DFT results

1. RbMoF4 (P21/c): r²SCAN+U CBM effective mass 1.40 m0
2. CsHg2MnBr8 (P-1): r²SCAN+U+rVV10 magnetization 0.12 T
3. MgIrCl6 (C2): r²SCAN+rVV10 local magnetic moment on Ir 0.47 μB
4. half-Heusler MnAuSb: r2SCAN Mn-projected spin moment magnitude from a calculation with spin-orbit coupling 3.88 μB, Sb-projected spin moment magnitude from a calculation with spin-orbit coupling 0.16 μB, total spin moment (SOC included) 3.79 μB per formula unit
5. ThOSe (P4/nmm): r2SCAN single-crystal elastic constant C11 223 GPa, single-crystal elastic constant C12 92.3 GPa, single-crystal elastic constant C13 91.2 GPa, single-crystal elastic constant C33 150 GPa, single-crystal elastic constant C44 68.6 GPa, single-crystal elastic constant C66 85.2 GPa
6. M-LiTa3O8: r2SCAN cell volume per atom 11.5 Å3/atom [experiment: volume 11.41 Å³/atom (diffraction)]
7. Ba2NBr (R-3m): HSE06 calculated minimum direct energy gap 1.91 eV, calculated electronic band gap Eg with SOC included 1.90 eV
8. Sr11Cd6Sb12 (C2/m): r²SCAN+rVV10 modulus of rigidity (G) 26.8 GPa, modulus of elasticity in tension 65.4 GPa, Poisson ratio (ν) 0.22, ρ 5.51 g cm⁻³, K 38.9 GPa, elastic anisotropy index Aᵁ 0.10
9. Y3Cu4Zn4 (Immm): r2SCAN imaginary dielectric function ε2 (interband only) at 3 eV 4.4, imaginary dielectric function ε2 (interband only) at 5 eV 6.5
10. Sc5Fe2Cu (I4/mcm): r2SCAN Sc 3d orbital occupancy per atom 1.9, Sc 3d-band center vs. EF (occupied states) -1.49 eV, Fe 3d orbital occupancy per atom 6.9, Fe 3d-band center vs. EF (occupied states) -2.36 eV, Cu 3d orbital occupancy per atom 9.7, Cu 3d-band center vs. EF (occupied states) -3.29 eV
11. Fe5Al2 (R-3m): r2SCAN E_f -0.19 eV atom⁻¹
12. (H3O)Nd(SO4)2 (P21/c): r²SCAN+rVV10 mdh* 14 m0, effective density of states in the valence band at 300 K 1.3e+21 cm⁻³, energy spacing of the two uppermost valence bands 0.00 eV
13. Ti2FeCoSb2 (P-4m2): r2SCAN g(EF) 0.33 per eV per atom
14. LuIn2Sn (P4/mmm): r2SCAN mean Bader basin volume V_Bader of Lu 16.9 Å3, mean Bader basin volume V_Bader of In 25.6 Å3, mean Bader basin volume V_Bader of Sn 29.0 Å3
15. Sr2Zn4AlSi3 (P-4m2): r2SCAN reflectivity at 450 nm 56 %, reflectivity at 550 nm 50 %, reflectivity at 633 nm 46 %, reflectivity at 650 nm 44 %
16. Sr3AlN3 (P21/c): r2SCAN calculated band gap Eg 2.34 eV
17. VMn2Fe5 (I4/mmm): r2SCAN bandwidth of hyperbolic dispersion 0.00 eV, mean imaginary part of the interband dielectric function from 800 to 2500 nm 45
18. Zr3NbSb (C2/m): r2SCAN lightness in the CIE L*a*b* color space 81, a* (CIELAB colour) -2, b* (CIELAB color) 3, C*ab 4
19. Li2PbPuCl8 (P-1): r²SCAN+rVV10 cell volume per atom 26.8 Å3/atom
20. Ca2GeAs2 (Cmc21): r2SCAN cell volume per atom 24.3 Å3/atom
21. Na2TmReN4 (Pmn21): r2SCAN (remark: 4f levels left out) energy above hull (E_hull) 28 meV atom⁻¹, ρ 6.03 g cm⁻³, formation energy E_f calculated with spin–orbit coupling (SOC) -0.815 eV atom⁻¹
22. NaBiCd2F8 (I4/mmm): r2SCAN ⟨q_Bader⟩(Na) 0.91 e, ⟨q_Bader⟩(Bi) 2.27 e, ⟨q_Bader⟩(Cd) 1.53 e, ⟨q_Bader⟩(F) -0.78 e
23. BaGeTeO6 (P-6c2): r²SCAN shifted to the HSE06 gap ordinary-ray index of refraction at a wavelength of 589 nm 1.82, index of refraction along c at a wavelength of 589 nm 1.80
24. TiCoCu (Cmcm): r2SCAN orbital-resolved DOS at EF for Ti 3d (eV⁻¹ per Ti atom) 1.05, orbital-resolved DOS at EF for Co 3d (eV⁻¹ per Co atom) 0.59, orbital-resolved DOS at EF for Cu 3d (eV⁻¹ per Cu atom) 0.19